Ba3Ga3Ge2SbO14 (P321) | PBEsol | lowest optical phonon at the zone centre (negative if imaginary) 71.54 cm⁻¹ | mean electronic relative permittivity 3.642 | long-wavelength refractive index (mean over directions) 1.908 | birefringence (extraordinary less ordinary index) 0.014
Ca3GaO (Pm-3m), +1.6% biaxial strain in the (001) plane, other dimensions held | HSEsol (remark: doubtful) | lowest optical phonon at the zone centre (negative if imaginary) 105.7 cm⁻¹
BiSb3STe5 (Pm) | r2SCAN+D3(BJ) | lowest optical phonon at the zone centre (negative if imaginary) 34.08 cm⁻¹
AgPbP (R3m) | HSE06 | lowest optical phonon at the zone centre (negative if imaginary) 47.56 cm⁻¹
Ga2AlP2As (P-3m1) | HSE03 | lowest optical phonon at the zone centre (negative if imaginary) 65.65 cm⁻¹
Ta3Mn3Ir3Al2Tl (Imm2), -1.5% biaxial strain in the (001) plane | PET-OMat-S (machine-learned potential) | lowest optical phonon at the zone centre (negative if imaginary) 95.27 cm⁻¹
Ta2CrFe (Fm-3m), +3% biaxial strain in the (001) plane | PET-OMat-S (machine-learned potential) | lowest optical phonon at the zone centre (negative if imaginary) 140.4 cm⁻¹
CsSn4Bi3 (P4/mmm) | HSE06 | lowest optical phonon at the zone centre (negative if imaginary) 25.31 cm⁻¹
cubic rhenium trioxide (Pm-3m), at 6 GPa | SOGGA | lowest optical phonon at the zone centre (negative if imaginary) 364.5 cm⁻¹
diyttrium carbide electride, +1.5% shear strain between [11-20] and [1-100] | PET-OMat-S (machine-learned potential) | lowest optical phonon at the zone centre (negative if imaginary) 129.5 cm⁻¹
Be2Zn3S4Se (I-4m2) | r2SCAN | lowest optical phonon at the zone centre (negative if imaginary) 73.98 cm⁻¹ | mean electronic relative permittivity 5.371 | long-wavelength refractive index (mean over directions) 2.318 | birefringence (extraordinary less ordinary index) 0.017
aluminium oxide (P6_3/mmc), at 8 GPa | PBEsol | lowest optical phonon at the zone centre (negative if imaginary) 158.6 cm⁻¹ | mean lattice thermal conductivity at 300 K 22.71 W/(m K) | lattice thermal conductivity across the c axis at 300 K 22.08 W/(m K) | lattice thermal conductivity along the c axis at 300 K 23.98 W/(m K) | mean lattice thermal conductivity at 300 K with a single isotope of each element 22.74 W/(m K); vs experiment: Al2O3 (R-3c) at ambient pressure: thermal conductivity 35.6 W/(m K) (in the basal plane, 295 K, laser flash); Al2O3 (sapphire (α), R-3c) at ambient pressure: thermal conductivity 30 W/(m K) (300 K); Al2O3 (sapphire, R-3c) at ambient pressure: thermal conductivity 40 W/(m K) (single crystal, along c, 298 K)
cubic antiperovskite Ca3GeO (Pm-3m), at 4 GPa | r2SCAN (remark: doubtful) | lowest optical phonon at the zone centre (negative if imaginary) 98.90 cm⁻¹
Mg2Pd3Sb (P-3m1), -2.4% biaxial strain in the (0001) plane | PET-MAD-S 1.6 (machine-learned potential) | lowest optical phonon at the zone centre (negative if imaginary) 85.84 cm⁻¹
Ti3Pt (Pm-3n), +4.5% shear strain between [001] and [110] | HSE06 | lowest optical phonon at the zone centre (negative if imaginary) 114.8 cm⁻¹
Ba2AsTaO6 (Fm-3m) | PBEsol (remark: doubtful: two programs disagree under PBEsol) | lowest optical phonon at the zone centre (negative if imaginary) -154.1 cm⁻¹
Mn2PtGe (P4/mmm), -2.4% uniaxial strain along [100] | r2SCAN | lowest optical phonon at the zone centre (negative if imaginary) 100.5 cm⁻¹
AlAs (P42/mnm) | r2SCAN | lowest optical phonon at the zone centre (negative if imaginary) 31.96 cm⁻¹
MgPb2SnS4 (C2/m) | PBEsol | lowest optical phonon at the zone centre (negative if imaginary) 51.49 cm⁻¹
indium monosulfide (R-3m), -3% biaxial strain in the (0001) plane | PET-OMAD-S+D3(BJ) (machine-learned potential) | lowest optical phonon at the zone centre (negative if imaginary) 52.27 cm⁻¹
In2GaAsSb2 (P3m1), -0.75% biaxial strain in the (0001) plane | SevenNet-0+D3(BJ) (machine-learned potential) | lowest optical phonon at the zone centre (negative if imaginary) 20.16 cm⁻¹
Rb2AgTlI4 (P2/m) | PBEsol | lowest optical phonon at the zone centre (negative if imaginary) -37.60 cm⁻¹ | mean electronic relative permittivity 4.274 | long-wavelength refractive index (mean over directions) 2.067
V2CPb (P6_3/mmc), on the lattice of V2CSn | PBEsol | lowest optical phonon at the zone centre (negative if imaginary) 54.81 cm⁻¹
GaAlO3 (R3m), at 1.5 GPa | rev-vdW-DF2 | lowest optical phonon at the zone centre (negative if imaginary) 130.3 cm⁻¹ | mean lattice thermal conductivity at 300 K 5.848 W/(m K) | lattice thermal conductivity across the c axis at 300 K 5.603 W/(m K) | lattice thermal conductivity along the c axis at 300 K 6.337 W/(m K) | mean lattice thermal conductivity at 300 K with a single isotope of each element 5.864 W/(m K)